Simulation summary

We ran vdW-DF on L10 CoPd (+1% biaxial strain parallel to (001)) and found that its mean density of states in a window of roughly ±0.2 eV centred on EF is 1.309 states/eV per atom, its Fermi velocity averaged over the Fermi surface is 3.106 10⁵ m/s, its spin polarisation of the electronic states near the Fermi level is -80.76 % and its highest spin moment of any atom is 1.860 μB. When unstrained CoPd (alloy, Fm-3m) is measured, the ordered moment is 2 μB (for Co, neutron diffuse scattering).